Simulation summary

Task: estimate the LDA result for substitutional cobalt on the rhodium site (site 2 of 2) in monoclinic NbRh in P2/m (1 out of 12).
Answer: density of states within about 0.4 eV of the Fermi energy 0.970 states/eV per atom

Task: estimate the HSE result for a neutral vacant germanium site (site 2 of 5) in monoclinic Ge$_{5}$Si$_{2}$C in Cm (32-site supercell).
Answer: density of states within about 0.4 eV of the Fermi energy 0.125 states/eV per atom

Task: estimate the GGA-PBEsol result for tetragonal TaNb$_{2}$Rh$_{3}$ in P4/mmm.
Answer: density of states within about 0.4 eV of the Fermi energy 0.794 states/eV per atom

Task: estimate the AM05 result for orthorhombic MnCoB$_{2}$ in Pmc2$_{1}$.
Answer: density of states within about 0.4 eV of the Fermi energy 0.750 states/eV per atom, spin polarization near E$_{F}$ -27.14 % and highest spin moment of any atom 1.488 μB

Q: What does OFR2 give for orthorhombic NbAu$_{2}$ in Cmcm?
A: The density of states within about 0.4 eV of the Fermi energy is 0.606 states/eV per atom.

Q: What does AM05 give for a neutral W-on-Cr antisite in WCr4Al in F-43m (24-atom cell)?
A: The density of states within about 0.4 eV of the Fermi energy is 0.690 states/eV per atom.

Task: estimate the GGA-PBEsol result for substitutional iron on the nickel site (site 3 of 4) in tetragonal MoNi$_{9}$Al$_{2}$ in P4/mmm (1 out of 36).
Answer: density of states within about 0.4 eV of the Fermi energy 0.705 states/eV per atom, spin polarization near E$_{F}$ -10.96 %, total spin moment per cell 2.595 μB and highest spin moment of any atom 2.287 μB

Task: estimate the optB88-vdW result for a neutral phosphorus-on-niobium antisite (site 2 of 5) in monoclinic Ta$_{3}$Nb$_{5}$P$_{8}$ in Cm (32-site supercell).
Answer: density of states within about 0.4 eV of the Fermi energy 0.364 states/eV per atom

Q: What does GGA-PBEsol give for a neutral vacant platinum site in orthorhombic MnFe$_{2}$PtNi$_{2}$ in Pmmm (36-site supercell)?
A: The density of states within about 0.4 eV of the Fermi energy is 0.974 states/eV per atom, the total spin moment per cell is 0.000 μB and the highest spin moment of any atom is 2.954 μB.

Task: estimate the GGA-PBEsol result for Al10GaInN10As2 in P1, triclinic.
Answer: density of states within about 0.4 eV of the Fermi energy 0.059 states/eV per atom and mixing energy relative to GaAl$_{5}$N$_{5}$As and InAl$_{5}$N$_{5}$As in the Cm structure 0.295 meV atom⁻¹

Task: estimate the r²SCAN result for substitutional germanium on the silicon site in tetragonal MgNi$_{2}$Si$_{2}$ in I4/mmm (1 out of 10).
Answer: density of states within about 0.4 eV of the Fermi energy 0.466 states/eV per atom

Q: What does r²SCAN give for a neutral vacant cobalt site (next to 5 Co and 6 Si) in hexagonal Co$_{3}$Si$_{2}$ in P$\bar{6}$m2 (30-site supercell) (remark: doubtful: the cells may differ in a second way, such as a distortion that only some of them made, so their differences needn't come from the stated change)?
A: The density of states within about 0.4 eV of the Fermi energy is 0.616 states/eV per atom, the spin polarization near E$_{F}$ is -29.25 %, the total spin moment per cell is 15.9 μB and the highest spin moment of any atom is 1.927 μB.

Task: estimate the r²SCAN result for cubic Co$_{2}$FeSi in Fm$\bar{3}$m.
Answer: density of states within about 0.4 eV of the Fermi energy 0.299 states/eV per atom, spin polarization near E$_{F}$ -4.56 % and highest spin moment of any atom 3.132 μB
Measurements on Co2FeSi (Fm-3m) find an ordered moment of 2.6 μB (L2_1 full Heusler, for Fe, 300 K, XMCD at L2).

Q: What does r2SCAN+D3(BJ)-ATM give for substitutional carbon on the silicon site in Mn5Si3-type pentatitanium trisilicide (8.33% C-doped)?
A: The density of states within about 0.4 eV of the Fermi energy is 0.639 states/eV per atom.

Task: estimate the GGA-PBEsol result for a neutral vacant copper site in tetragonal Cu$_{2}$SiSe$_{4}$ in I$\bar{4}$2m (35-site supercell).
Answer: density of states within about 0.4 eV of the Fermi energy 0.681 states/eV per atom

Q: What does mBEEF give for orthorhombic Ag$_{3}$GaAl$_{2}$ in Pmmn (remark: doubtful)?
A: The density of states within about 0.4 eV of the Fermi energy is 0.219 states/eV per atom.

Task: estimate the HSE result for tetragonal Sc$_{8}$InS$_{4}$ in I4/m.
Answer: density of states within about 0.4 eV of the Fermi energy 0.423 states/eV per atom

Task: estimate the GGA-PBEsol result for substitutional gadolinium on the lanthanum site in tetragonal LaRhBN in P4/nmm (1 out of 8).
Answer: density of states within about 0.4 eV of the Fermi energy 0.227 states/eV per atom, spin polarization near E$_{F}$ -4.78 %, total spin moment per cell 6.964 μB and highest spin moment of any atom 6.800 μB

Q: What does r2SCAN+rVV10 give for substitutional indium on the tungsten site (next to 2 S and 4 Se) in monoclinic Ta$_{2}$W$_{2}$SSe$_{7}$ in Pm (1 out of 8)?
A: The density of states within about 0.4 eV of the Fermi energy is 0.368 states/eV per atom.

Q: What does GGA-PBEsol give for a neutral vacant fluorine site in cubic Cs$_{2}$NaWF$_{6}$ in Fm$\bar{3}$m (30-site supercell) (remark: doubtful: the average over energy may be far from the value at the Fermi level itself, and can even change the other way)?
A: The density of states within about 0.4 eV of the Fermi energy is 0.862 states/eV per atom.

Q: What does HSE give for Ge substituting for In in ZrPtPdIn in F-43m (1 in 8)?
A: The density of states within about 0.4 eV of the Fermi energy is 0.437 states/eV per atom.

Task: estimate the GGA-PBEsol result for Rh substituting for S (site 1 of 3) in V5S8 in C2/m (1 in 16) (remark: doubtful: the moment doesn't fit the electron count, so bands are partly filled on this k-mesh).
Answer: density of states within about 0.4 eV of the Fermi energy 0.685 states/eV per atom, spin polarization near E$_{F}$ 8.61 %, total spin moment per cell 1.739 μB and highest spin moment of any atom 1.429 μB

Task: estimate the r²SCAN result for a neutral vacant scandium site (next to 5 As and 1 Se) in tetragonal Sc$_{5}$As$_{4}$Se in I4/m (30-site supercell).
Answer: density of states within about 0.4 eV of the Fermi energy 0.133 states/eV per atom

Q: What does WC give for monoclinic Ge$_{4}$Si$_{3}$C in Cm?
A: The density of states within about 0.4 eV of the Fermi energy is 0.073 states/eV per atom.

Q: What does HSEsol give for a neutral vacant iridium site (site 3 of 4) in tetragonal Sc$_{2}$ZrIr$_{9}$ in P4/mmm (24-site supercell)?
A: The density of states within about 0.4 eV of the Fermi energy is 0.654 states/eV per atom.

Task: estimate the HSE06+D3(BJ) result for a neutral vacant fluorine site (site 6 of 6) in triclinic AuSb$_{2}$F$_{12}$ in P$\bar{1}$ (30-site supercell) (remark: doubtful: the average over energy may be far from the value at the Fermi level itself, and can even change the other way).
Answer: density of states within about 0.4 eV of the Fermi energy 0.173 states/eV per atom

Task: estimate the HSE result for V2CoAl in I4/mmm.
Answer: density of states within about 0.4 eV of the Fermi energy 0.378 states/eV per atom, spin polarization near E$_{F}$ -6.17 % and highest spin moment of any atom 1.461 μB

Task: estimate the HSE result for a neutral vacant yttrium site (next to 1 Ga, 7 In and 6 Y) in monoclinic Y$_{6}$In$_{5}$Ga in C2/m (36-site supercell).
Answer: density of states within about 0.4 eV of the Fermi energy 0.455 states/eV per atom

Q: What does optB88-vdW give for Al substituting for Ni in YbNiSb in F-43m (1 in 8) (remark: 4f moments left out)?
A: The density of states within about 0.4 eV of the Fermi energy is 0.742 states/eV per atom, the total spin moment per cell is 0.001 μB and the highest spin moment of any atom is 0.000 μB.

Q: What does N12 give for a neutral Bi interstitial in Pd8In2Bi in P4/mmm (33-atom cell) (remark: doubtful: the average over energy may be far from the value at the Fermi level itself, and can even change the other way)?
A: The density of states within about 0.4 eV of the Fermi energy is 0.403 states/eV per atom.

Task: estimate the optB88-vdW+U result for 6H-BaFeO$_{3}$.
Answer: density of states within about 0.4 eV of the Fermi energy 0.202 states/eV per atom, spin polarization near E$_{F}$ 95.86 % and highest spin moment of any atom 4.189 μB

Q: What does GGA-PBEsol give for substitutional tin on the gallium site (next to 8 Ga and 4 Mg) in tetragonal MgGa$_{6}$Al in P4/mmm (8.33% Sn-doped)?
A: The density of states within about 0.4 eV of the Fermi energy is 0.370 states/eV per atom.